Calculated properties

According to GFN1-xTB (tight binding), SnPbSi2Ge4 (space group Fmm2, orthorhombic) has an atomic volume of 27 Å³/atom.
At the GGA-PBE level, NbCrP (space group Pnma, orthorhombic) shows a near-Fermi-level density of states (DOS, window half-width ≈ 0.4 eV) of 0.786 states/eV per atom, a degree of spin polarisation around E_F of 17.87 % and a largest local spin magnetic moment μ_spin of 1.237 μ_B.
According to PBE+D3(BJ), selenium-site arsenic in a sheet of germanium selenide (GeSe) (under -1% of biaxial strain in its plane, 1 in 16) has a total spin magnetic moment of the cell of 1 μ_B and a largest local spin magnetic moment μ_spin of 0.512 μ_B.
At the GGA-PBE level, güggenite (MgCu2O3) shows an atomic volume of 10 Å³/atom. In the lab, it shows a volume of 9.94 Å³/atom (diffraction).